(001)-oriented rock-salt cadmium oxide surface, 7.2 Å film
functional: PBE+D3(BJ)
remark: doubtful: it includes the strain energy of another functional's geometry
surface formation energy: 0.91 J m⁻²
measured: CdO (Fm-3m): mean surface energy 0.5 J/m² (rough surface enthalpy from heat of dissolution of powder, heat of solution calorimetry)

(100)-oriented marcasite-type nickel diantimonide surface, 10.4 Å film
functional: PBE
vacuum work function: 4.40 eV

cubic gallium antimonide
functional: PBE+D3(BJ)
remark: doubtful
isotropic aggregate V$_P$: 3.940 km/s
polycrystalline shear wave velocity: 2.199 km/s
Debye temperature derived from elastic moduli: 237.1 K
measured: longitudinal speed of sound 4.26 km/s (298 K), transverse speed of sound 2.52 km/s, Debye temperature 270 K (sphalerite, at 80 K)

HfN$_2$SZr [Cm]
functional: r²SCAN
average distance from S to its 4 nearest neighbors: 2.669 angstrom

Al$_3$HfNi$_3$Zr$_2$ [Amm2]
functional: PBE
near-Fermi-level density of states (DOS, window half-width ≈ 0.2 eV): 0.496 states/eV per atom

(100)-oriented P$_2$Ru$_2$Y surface [I4/mmm], 10.0 Å film
functional: r2SCAN+SOC
near-Fermi-level density of states (DOS, window half-width ≈ 0.2 eV): 0.456 states/eV per atom

Hf2TiSnS8 [Cm], sheet, 2 layers
functional: r²SCAN
remark: doubtful
E$_{vac}$ − E$_{CBM}$: 5.75 eV

N$_2$NbV [P-6m2]
functional: PBEsol
unit cell dimension a: 2.836 angstrom
c-axis lattice parameter: 5.482 angstrom
calculated density: 7.472 g/cc
mean nearest-neighbor separation: 2.108 angstrom
smallest interatomic separation: 2.080 angstrom

Rh3Co4Ru5 [C2]
functional: PBEsol
average distance from Co to its 12 nearest neighbors: 2.579 angstrom
average distance from Ru to its 12 nearest neighbors: 2.592 angstrom

CoFe, thin film exposing the (010) face, about 10 Å thick ({110} on the underlying cubic axes), with Ru for the outermost Fe
functional: PW91
near-Fermi-level density of states (DOS, window half-width ≈ 0.2 eV): 1.217 states/eV per atom
electron spin polarization in an energy window around E$_F$: -36.79 %
largest local magnetic moment (spin contribution): 2.593 μ_B

Cd$_2$Mg$_2$SeTe$_3$ [Pmmm], V$_{Se}^{×}$, 32-atom cell, from the pure elements
functional: MACE-MPA-0 (machine-learned potential)
formation energy E$_f$: 1.81 eV

Cs2HgCl4 [P21]
functional: PBEsol
calculated E$_{gap}$: 2.97 eV

Ag$_3$Cd$_2$Li [P-3m1]
functional: MS2
near-Fermi-level density of states (DOS, window half-width ≈ 0.4 eV): 0.280 states/eV per atom

BaS$_4$Sr$_3$ [Pm-3m]
functional: LDA
remark: doubtful: it includes the strain energy of another functional's geometry
energy relative to the composition-weighted average of SrS and BaS in their Fm-3m forms: 29.10 meV atom⁻¹

Ga$_4$LiNa$_3$S$_8$ [P-4]
functional: PET-MAD-S 1.6 (machine-learned potential)
Debye temperature derived from elastic moduli: 247.4 K

C$_2$NbTa [R-3m], V$_{C}^{×}$, 28-atom cell, from the pure elements
functional: MACE-MPA-0 (machine-learned potential)
formation energy E$_f$: 0.08 eV

(0001)-oriented alpha-quartz silica surface [P3$_2$21], 12.7 Å film
functional: PBE+D3(BJ)
valence band maximum below the vacuum level: 8.11 eV
measured: SiO2 (amorphous): ionisation energy 9.4 eV

Ge$_3$Pd$_2$Pt$_2$Si [Pm]
functional: PBEsol
average distance from Ge to its 6 nearest neighbors: 2.571 angstrom
average distance from Si to its 6 nearest neighbors: 2.516 angstrom

rock-salt scandium nitride, V$_{N}^{×}$, 54-atom cell, Sc-rich
functional: PBE
formation energy E$_f$: -0.73 eV

Hf3ZrN4 [Pm-3m]
functional: r²SCAN
volume per atom: 11.6 Å^3/atom

(0001)-oriented Mn$_3$Sn surface [P6$_3$/mmc], 6.5 Å film
functional: LDA
remark: doubtful: it includes the strain energy of another functional's geometry
surface formation energy: 2.37 J m⁻²

GeMg$_2$O$_6$Si [R3], V$_{Mg}^{×}$ (site 1 of 2), 40-atom cell, from the pure elements
functional: PBE
formation energy E$_f$: 8.41 eV

N$_2$SrZn$_2$ [P-3m1]
functional: HSE06@PBE
calculated E$_g$^dir: 1.684 eV
measured: band gap 1.6 eV (powder)

GeIBr, sheet
functional: PBEsol
valence band maximum below the vacuum level: 5.91 eV